First-principles data

In experiments on TiCoSb (F-43m), a = 5.883 Å (C1b half-Heusler, X-ray powder diffraction). According to optB86b-vdW, half-Heusler titanium cobalt antimonide (space group F-43m) has a unit-cell edge length a of 5.852 Å. In experiments on ScRh3 (Pm-3m), the volume is 14.93 Å³/atom (diffraction). At the vdW-DF-cx level, ScRh3 (space group Pm-3m) shows a mean atomic volume of 15 Å³ per atom. Measurements on CaAl4O7 (C2/c) find a volume of 12.32 Å³/atom (diffraction). According to optB86b-vdW, CaAl4O7 (CA2) (space group C2/c) has a mean atomic volume of 13 Å³ per atom. Experimentally, Tb4GaSbS9 (Aea2) has a band gap of 2.44 eV (orthorhombic). According to r2SCAN+U, with Tb³⁺ and U = 5 eV, Tb4GaSbS9 (space group Aea2) (on the r2SCAN structure) has a calculated band-gap energy of 2.5 eV. At the r2SCAN+D4 level, cubic cesium tin trichloride shows a heat of formation of -1.7 eV/atom. As measured, MnCr2S4 (Fd-3m) has a = 10.129 Å (spinel). According to revTPSS, spinel manganese thiochromite (space group Fd-3m) has a unit-cell edge length a of 10.028 Å. As measured, CsH (Fm-3m) has a = 6.38 Å (NaCl type (B1)). At the SCAN level, rock-salt CsH (space group Fm-3m) shows a unit-cell edge length a of 6.351 Å. At the r2SCAN level, CeOs4P12 (space group Im-3) shows a single-crystal elastic constant C33 of 371 GPa, a single-crystal elastic constant C44 of 130 GPa and a single-crystal elastic constant C66 of 130 GPa.